Calculated properties

| formula | space group | case | experimental value | method | remark | result |
|---|---|---|---|---|---|---|
| ScVTe10 (scandium vanadium telluride) | Amm2, No. 38 | - | - | PBE+D3(BJ) | - | density of states N(E) averaged over approximately EF ± 0.4 eV 0.352 states/eV per atom; near-EF spin polarization 25.23 %; largest on-site spin moment 1.059 μ_B |
| BaSnS2 (barium tin sulfide) | P2_1/c, No. 14 | - | volume = 28.57 Å³/atom (diffraction) | PET-OMAD-S (machine-learned potential) | - | average volume per atom 28.3 Å³/atom |
| Lu2Pt2BiSb (lutetium platinum bismuth antimonide) | R3m, No. 160 | (11-20) face, t_film = 6.9 Å | - | DFT (PBEsol) | - | work function 3.98 eV |
| WTa intermetallic | Cmmm, No. 65 | (100) face, t_film = 12.8 Å | - | DFT (PBE) | doubtful: it includes the strain energy of another functional's geometry | surface energy γ 3.44 J m-2 |
| Zn5S3Se2(100) | C2, No. 5 | t_film = 17.3 Å | - | HSEsol | - | theoretical minimum direct band gap 2.285 eV |
| In2Ga3P3As2 | Cm, No. 8 | neutral indium-on-gallium antisite (next to 1 As and 3 P), 30-atom supercell | - | DFT (PBE) | - | average outward displacement of the defect's nearest neighbors 0.138 Å; maximum displacement of a host atom from its unrelaxed position 0.141 Å |
| thortveitite (scandium disilicate) | C2/m, No. 12 | (110) face, t_film = 10.3 Å | - | DFT (PBE) | - | average nearest-neighbor distance ⟨dNN⟩ 1.719 Å; separation of the film's two opposite outermost atomic planes 9.313 Å; min. internuclear distance 1.622 Å |
| CoAuSi2 (cobalt gold silicide) | Pmn2_1, No. 31 | (010) face, t_film = 11.0 Å | - | DFT (PBE) | - | density of states N(E) averaged over approximately EF ± 0.2 eV 0.349 states/eV per atom |
| lanthanum sesquicarbide | I-43d, No. 220 | neutral lanthanum vacancy defect, 40-atom supercell | - | r2SCAN meta-GGA | - | density of states N(E) averaged over approximately EF ± 0.4 eV 0.457 states/eV per atom |
| Ta2NbGe3Si3 | C2 | - | - | DFT (PBE) | - | density of states N(E) averaged over approximately EF ± 0.2 eV 0.370 states/eV per atom |
| Pb2SnS2Se | P3m1, No. 156 | - | - | SevenNet-0 (machine-learned potential) | - | average volume per atom 27.4 Å³/atom |
| GaAlNAs(11-20) | P3m1, No. 156 | t_film = 7.2 Å | - | DFT (PBE) | - | VBM depth below vacuum 5.03 eV |
| ZrMoS4 | Pmma | neutral S-on-Mo antisite, 24-atom cell | - | PBE+D3(BJ) | - | average outward displacement of the defect's nearest neighbors 0.112 Å; maximum displacement of a host atom from its unrelaxed position 0.304 Å |
| tantalum carbide | P3m1, No. 156 | neutral tantalum interstitial, 30-atom supercell | - | LAK | - | density of states N(E) averaged over approximately EF ± 0.4 eV 0.315 states/eV per atom |
| RuNi2Si6 (ruthenium nickel silicide) | Immm, No. 71 | (001) face, t_film = 17.5 Å | - | r2SCAN meta-GGA | - | density of states N(E) averaged over approximately EF ± 0.2 eV 0.374 states/eV per atom |
| Ca2TeSe | P4/mmm | - | - | HSE06 hybrid DFT | - | theoretical band-gap energy 2.51 eV |